First-principles data

1. tetragonal CsMg4PAs2 in #123, under 3 GPa pressure: HISS computed smallest direct gap 1.965 eV
2. 2H-SiC in P63mc: HSE03 computed smallest direct gap 4.846 eV; vs observed: SiC (cubic, F-43m): smallest direct gap 6.0 eV (300 K)
3. monoclinic Na4H2O2BrCl in #6: CAM-B3LYP computed smallest direct gap 7.750 eV
4. tetragonal MgCdHg2Se4 in #121, under uniaxial strain of +0.8% in the [100] direction: GW (G₀W₀@r²SCAN) computed smallest direct gap 1.079 eV
5. rhombohedral ordered Cd0.2Zn0.8Se in #160, (0001) biaxial strain, ε = -1.5%: DFT-r2SCAN computed smallest direct gap 1.370 eV; vs observed: Cd0.2Zn0.8Se (alloy, zincblende, F-43m): band gap 2.37 eV (film, 300 K, spectroscopic ellipsometry)
6. GaCl3 in R-3, at 3 GPa: r²SCAN+D3(BJ) computed smallest direct gap 4.457 eV
7. monoclinic Nb3VS10 in #6: HSE06+D3(BJ) computed smallest direct gap 0.934 eV
8. monoclinic SrZnB2O5 in #5: optB88-vdW computed smallest direct gap 4.296 eV
9. In2PAs in P3m1, +1.2% biaxial strain in the (0001) plane: HSEsol computed smallest direct gap 0.665 eV
10. monoclinic ordered In0.5Ga0.5As in #8, (001) biaxial strain, ε = +0.75%: DFT-r2SCAN computed smallest direct gap 0.281 eV; vs observed: In0.5Ga0.5As (alloy, F-43m): band gap 0.72 eV (polycrystal, 300 K, direct, n = 5e16 to 2.5e18 cm-3, photoconductivity)
11. cubic RhAsSe in #198: DFT-HSE06 computed smallest direct gap 1.981 eV
12. rhombohedral HgIn4As4Se in #160: DFT-HSE06 computed smallest direct gap 0.270 eV